Fe₂Si₈As₃P₅ [P1, no. 1], P1 order with 58% unlike pairs | DFT-r2SCAN | heat of formation: -0.2 eV/atom
Nb6MnMg [Pm-3], -1.6% uniaxial strain along [111] | DFT-PBEsol | energy relative to the unstrained structure: 1.335 meV/atom | uniaxial stress (+ tensile, − compressive): -1.596 GPa
SiF4 [C2/c] | HSE06+D3(BJ) | calculated E_gap: 10.3 eV
Fe5B2Si [I4/mcm], at 6 GPa | DFT-PBEsol | mean atomic volume: 9 A^3/atom
Pb₄CdSe₂Te₃ [R3m, no. 160] | DFT-HSE06 | calculated minimum direct energy gap: 1.312 eV | hole effective mass (harmonic mean over directions): 0.566 m0
As₄Se₂S₃ [C2/c, no. 15], -3.6% uniaxial strain along [100], other dimensions held | rev-vdW-DF2 | calculated E_gap: 0.4 eV
baddeleyite titanium dioxide, +3% uniaxial strain along [010] | PET-OMat-S (machine-learned potential) | mean atomic volume: 10 A^3/atom [observed: unstrained TiO2 (P21/c): volume 8.68 Å³/atom (diffraction)]
P₂TeSeS [C2/m, no. 12] | rev-vdW-DF2 | hole effective mass (harmonic mean over directions): 0.354 m0
Hf₄CN [I4₁md, no. 109] | DFT-PBEsol | incompressibility: 196 GPa
MgZnSiAl₂ [I4mm, no. 107], +3% uniaxial strain along [110], other dimensions held | LDA (VWN) | calculated E_gap: 0.0 eV
Bi₂LaAlO₆ [P4/mmm, no. 123] | DFT-PBEsol | heat of formation: -1.7 eV/atom
CuAgSbO3 [Pc] | DFT-r2SCAN | heat of formation: -0.9 eV/atom
SrB₂S₄ [Cccm, no. 66] | BEEF-vdW | incompressibility: 42 GPa
BaSr₂MgP₂O [I4mm, no. 107] | DFT-HSE06 | mean atomic volume: 26 A^3/atom
Cu₄Si [I4/m, no. 87] | DFT-r2SCAN | a-axis lattice constant: 5.617 Å | c lattice constant: 3.667 Å | ρ: 8.104 g/cc | mean distance to the closest neighbouring atom: 2.469 Å | shortest center-to-vertex distance in the Cu coordination polyhedron: 2.469 Å | longest center-to-vertex distance in the Cu coordination polyhedron: 2.567 Å [observed: Cu4Si (phase not stated): density 7.53 g/cm³]
TaV₅Nb [P-1, no. 2], at 5 GPa | DFT-r2SCAN | density of states within about 0.4 eV of the Fermi energy: 1.415 states/eV per atom
Pd₂Ge₃ [P6₃/mmc, no. 194] | DFT-PBEsol | ρ: 8.257 g/cc | mean distance to the closest neighbouring atom: 2.541 Å | a-axis lattice constant: 4.003 Å | average distance from the Pd site to its 8 nearest neighbors: 2.600 Å
Mg₂HgZnS₄ [P3m1, no. 156] | SCAN+rVV10 | heat of formation: -1.1 eV/atom
Hg3Zn2Se5 [Cm] | Stillinger-Weber (force field) | modulus of rigidity (Hill average): 21.81 GPa | Young's modulus (Voigt–Reuss–Hill average): 58.06 GPa | Hill-averaged Poisson ratio: 0.331 | aggregate compressional wave velocity V_P: 3.452 km s⁻¹ | polycrystalline shear wave velocity: 1.735 km s⁻¹ | Debye characteristic temperature from elastic data: 196.0 K
V2Sn3S2Se8 [P3m1] | rev-vdW-DF2 | heat of formation: -0.5 eV/atom
RuO4 [C2/c], -1.5% uniaxial strain along [100] | GLLB-SC | calculated minimum direct energy gap: 3.867 eV
Ir₅Ge [C2/m, no. 12] | DFT-PBEsol | heat of formation: 0.1 eV/atom
Mg8Ag6AlIn [I4/mmm] | PET-OMAD-S (machine-learned potential) | elastic stiffness constant C44: 40.58 GPa | Hill-averaged Poisson ratio: 0.356 | aggregate compressional wave velocity V_P: 3.918 km s⁻¹ | polycrystalline shear wave velocity: 1.851 km s⁻¹ | Debye characteristic temperature from elastic data: 234.8 K
Pb₃Se₄ [Pbam, no. 55] | DFT-PBEsol (remark: doubtful: it relaxed to a cell whose proportions differ from the given one's by over 8%) | mean atomic volume: 28 A^3/atom
PtPd₂Zn₆ [C2/m, no. 12] | MACE-MPA-0 (machine-learned potential) | mean atomic volume: 15 A^3/atom
MgLi2SnSe4 [I-4] | DFT-HSE06 | mean atomic volume: 26 A^3/atom
HfRuRhIn [P-43m] | r2SCAN-L | calculated E_gap: 0.0 eV
YAlN₂ [C2/m, no. 12] | DFT-r2SCAN | mean atomic volume: 12 A^3/atom
copper(II) chloride, sheet | DFT (LDA) | calculated E_gap: 0.0 eV
In₃NAsSb [Cm, no. 8], Cm order with 33% unlike pairs | DFT-PBEsol | a-axis lattice constant: 7.054 Å | unit cell dimension b: 4.100 Å | c lattice constant: 10.53 Å | ρ: 6.053 g/cc | mean distance to the closest neighbouring atom: 2.435 Å
CaTi2O4 [Cmcm] | GFN1-xTB (tight binding) | mean atomic volume: 7 A^3/atom [observed: volume 10.87 Å³/atom (diffraction)]
WAl₂Mo₂C₅ [R3m, no. 160] | SevenNet-0 (machine-learned potential) | heat of formation: 0.1 eV/atom